Simulation summary

Calculations on SnPb2Si3Ge6(10-10) surface (#157) (6.2 Å film) with MACE-MPA-0+D3(BJ) (machine-learned potential) yield a surface energy of 0.64 J/m².

Calculations on CdI2-type platinum(IV) oxide with LDA yield a mean electron mass of 0.82 electron masses.

Calculations on N substituting for O (next to 3 Si) in SnSi3O8 (C2/m) (12.5% N) with PBE yield a net spin moment of the cell of 1 μB and a largest spin moment on one atom of 0.582 μB.

Calculations on TaNbTe8 (#89) with PBE (remark: doubtful: the cell and its end members may not have kept one structure) yield an energy of mixing from TaTe4 and NbTe4 in the P4/mcc structure of -0.653 meV/atom.

With PBE+D3(BJ), we obtain for ScNbS2Se2 (P3m1) a density of states within about 0.4 eV of the Fermi level of 0.700 states/eV per atom.

With SevenNet-l3i5 (machine-learned potential), we obtain for Y2InCu (P4/mmm) a volume of 24.5 Å³ per atom.

Calculations on a two-dimensional crystal of lead(II) selenide (#63) (1 layer) with HSE06@PBE yield an ionization potential of 4.76 eV.

Calculations on As_Ge (4-fold site) in Ge2Si7C3 (#8) (1 in 6) with LDA (remark: doubtful: it includes the strain energy of another functional's geometry) yield a substitution energy of 0.06 eV.

Calculations on NaSbTe2 (#12) with r2SCAN yield a calculated band gap of 0.97 eV. In the lab, NaSbTe2 (alloy, Fm-3m) shows a band gap of 0.47 eV.

Calculations on fcc iridium(0 0 1) surface (#225) (13.4 Å film) with LDA (remark: doubtful: it includes the strain energy of another functional's geometry) yield a surface energy of 3.95 J/m².

Calculations on S_N (site 1 of 3) in HfTi7N4 (#38) (1 in 8) with PBEsol yield a substitution energy of 1.82 eV.

Calculations on LuScAlN3(0 1 0) surface (#44) (9.0 Å film) with LDA yield an ionization potential of 3.80 eV.

With HSE06, we obtain for the (010) surface of SnS (Pnma) (4.0 Å film) an ionization potential of 5.55 eV. As measured, SnS (Pnma) has an ionisation energy of 4.71 eV (single crystal, 300 K, XPS).

Calculations on NiIn2 (#140) with TPSS yield a density of states within about 0.4 eV of the Fermi level of 0.481 states/eV per atom.

With RPBE, we obtain for V_Al^0 (site 2 of 2) in InAl2P3 (#156) (24-atom cell) (remark: doubtful: the moment doesn't fit the electron count, so bands are partly filled on this k-mesh) a calculated widest gap near the Fermi level of 1.408 eV and a calculated gap between filled and empty levels of 0.000 eV.

Calculations on Sb_Te in a sheet of gallium(II) telluride (1 in 18) with PBE (remark: doubtful) yield a net spin moment of the cell of 0.500 μB and a largest spin moment on one atom of 0.064 μB.

Calculations on cadmium germanium diphosphide chalcopyrite(1 1 0) surface (4.0 Å film) with r2SCAN yield a surface energy of 0.60 J/m².

Calculations on a two-dimensional crystal of Sn2S3Se (#8) (2 layers) with PBE0@PBE (remark: doubtful) yield an ionization potential of 7.01 eV.

With rev-vdW-DF2, we obtain for beta-trisilicon tetranitride(0001) surface (#176) (7.3 Å film) an ionization potential of 6.11 eV.

Calculations on nickel monoaluminide(0 0 1) surface (#198) (9.3 Å film) with PET-OMat-S (machine-learned potential) yield a surface energy of 1.86 J/m².

With PBE+D3(BJ), we obtain for As substituting for Se (next to 3 Mo) in W3MoS4Se4 (P-6m2) (1 in 12) a lattice constant a of 3.211 Å, a lattice constant c of 24.76 Å, a mean distance from the doped site to its 3 nearest neighbours of 2.535 Å and a change in volume per atom of -0.532 %.

Calculations on In2GaAl2P5(11-20) surface (#160) (8.0 Å film) with LDA yield an electron affinity of 4.32 eV.

Calculations on PdNiGe(0 0 1) surface (#129) (18.6 Å film) with PET-MAD-S 1.6 (machine-learned potential) yield a surface energy of 1.17 J/m².

Calculations on a sheet of MoSeTe (R3m) (3 layers) with PBE+D3(BJ) yield a cleavage energy of 0.66 J/m².

With PBE, we obtain for the (100) surface of ZrTiSi2 (Pmn21) (3.7 Å film) (remark: doubtful: it includes the strain energy of another functional's geometry) a surface energy of 1.88 J/m².

With PBEsol, we obtain for wurtzite boron monophosphide a volume of 11.6 Å³ per atom. Experiment gives BP (F-43m) a volume of 11.77 Å³/atom (diffraction).

With PBE, we obtain for W2MoSi6(0 0 1) surface (#21) (19.8 Å film) a work function of 4.36 eV.

Calculations on Li2AlInSe4 (I-4) with RPBE yield a hole mass (harmonic mean over directions) of 0.596 m_e and an energy of mixing from LiInSe2 and LiAlSe2 in the I-42d structure of -0.253 meV/atom.

Calculations on TiGeO4 (#30) with PBE yield a lattice constant a of 4.892 Å, a lattice constant b of 4.518 Å and a lattice constant c of 5.447 Å.

With LDA, we obtain for AgPAsI(1 1 0) surface (#25) (11.0 Å film) (remark: doubtful: it includes the strain energy of another functional's geometry) a surface energy of -0.05 J/m².

Calculations on PdPt2Ni12 (#12) with r2SCAN (remark: doubtful: the cells may be in different spin or electronic states, so their differences needn't come from the stated change) yield a net moment of 0.67 μB per atom.

With PBE+D3, we obtain for Zn4S3Se(11-20) surface (#156) (7.6 Å film) an ionization potential of 6.03 eV.